Computed values

In3Al2P5 (space group C2/m), +2.4% biaxial strain in the (001) plane by PET-OMat-S (machine-learned potential) → volume 20 Å³/atom
Bi<sub>4</sub>Cd<sub>3</sub>Cu<sub>4</sub>Mg (space group P-43m) by vdW-DF3-opt1 → volume 22 Å³/atom
AgCo<sub>8</sub>NiPt<sub>2</sub> (space group P2/m), -2% uniaxial strain parallel to [010] by EAM (force field) → volume 12 Å³/atom
C<sub>2</sub>Sc<sub>3</sub>Y<sub>3</sub> (space group C2) by PBEsol → volume 22 Å³/atom
Au<sub>2</sub>CoIrSc<sub>4</sub> (space group R-3m) by PBEsol → volume 17 Å³/atom
AgCo<sub>9</sub>Cu<sub>2</sub> (space group P-1), ordered, space group P-1, 50% unlike pairs by EAM (force field) → volume 12 Å³/atom
BIn<sub>3</sub>N<sub>3</sub>P (space group Cm) by mBEEF → volume 15 Å³/atom
As<sub>5</sub>Ga<sub>6</sub>InP<sub>2</sub> (space group Imm2) by r2SCAN → volume 23 Å³/atom
IrPt<sub>2</sub>Sc<sub>4</sub>Zn (space group R-3m) by r2SCAN → volume 18 Å³/atom
Ag<sub>2</sub>RbSe<sub>2</sub>Tl (space group Pmma) by r2SCAN → volume 28 Å³/atom
Bi<sub>3</sub>InS<sub>6</sub> (space group R3m) by PET-OMat-S+D3(BJ) (machine-learned potential) → volume 25 Å³/atom
BaGeHgSr (space group F-43m) by PBEsol → volume 31 Å³/atom
orthorhombic plumbous oxide, under biaxial strain of +1.2% in the (100) plane by rev-vdW-DF2 → volume 20 Å³/atom [experiment: unstrained PbO (Pbcm): volume = 19.08 Å³/atom (diffraction)]
Bi<sub>3</sub>NiPt (space group P2<sub>1</sub>/m), -1.5% uniaxial strain parallel to [001] by PET-OMAD-S (machine-learned potential) → volume 23 Å³/atom
BrLiO<sub>2</sub> (space group P4<sub>2</sub>/ncm) by r²SCAN+D3(BJ) → volume 14 Å³/atom
C<sub>32</sub>H<sub>26</sub>P<sub>2</sub>O<sub>4</sub> (space group P-1) by PBEsol+D3(BJ) → volume 9 Å³/atom
CLa<sub>2</sub>Pb<sub>2</sub>Ru<sub>2</sub> (space group C2/m), P = 2 GPa by r2SCAN → volume 23 Å³/atom
Al<sub>2</sub>MgO<sub>6</sub>Sn (space group R3) by SevenNet-l3i5 (machine-learned potential) → volume 10 Å³/atom
gamma-tungsten oxide (W<sub>18</sub>O<sub>49</sub>) by HSE12 → volume 13 Å³/atom [experiment: volume = 13.13 Å³/atom (diffraction)]
MoS<sub>2</sub> (moly disulfide) (space group R-3m) by HSE06+D3(BJ) → volume 16 Å³/atom [experiment: MoS2 (R3m): volume = 17.68 Å³/atom (diffraction)]
Co<sub>4</sub>P<sub>4</sub>SSe<sub>3</sub> (space group R3), under biaxial strain of +2% in the (11-20) plane by HSE06 → volume 14 Å³/atom
C<sub>6</sub>Cl<sub>4</sub>S<sub>4</sub> (space group P2<sub>1</sub>/c), +1.2% uniaxial strain parallel to [001] by rVV10 → volume 20 Å³/atom
PbS<sub>2</sub> (lead disulfide) (space group I4/mcm) by SevenNet-0 (machine-learned potential) → volume 24 Å³/atom
MoP2 (space group Cmc21), at 12 GPa by HISS → volume 14 Å³/atom
TlRbLi2TeSe (space group Pm), +3% biaxial strain in the (001) plane by PET-OMat-S (machine-learned potential) → volume 31 Å³/atom
Pd5Ag (space group C2/m), -2% biaxial strain in the (001) plane by LDA → volume 14 Å³/atom
In<sub>5</sub>Pd (space group P4/mmm), +0.75% uniaxial strain parallel to [110] by LDA → volume 24 Å³/atom
Co<sub>3</sub>NP (space group Cmcm) by PBEsol → volume 9 Å³/atom
zinc-blende InSb (space group F-43m), -1.6% biaxial strain in the (110) plane by HSE06 → volume 34 Å³/atom [experiment: unstrained InSb (F-43m): volume = 34.12 Å³/atom (diffraction)]
ordered Y<sub>2</sub>Si<sub>2.5</sub>Ge<sub>0.5</sub> (space group C2/m) by PBEsol → volume 20 Å³/atom
hexagonal tungsten monocarbide (space group P-6m2), -3% uniaxial strain parallel to [11-20] by HSE12s → volume 10 Å³/atom [experiment: unstrained WC (P-6m2): volume = 10.38 Å³/atom (300 K, diffraction)]
Mg6TiO8 (space group Fm-3m) by r²SCAN+rVV10 → volume 10 Å³/atom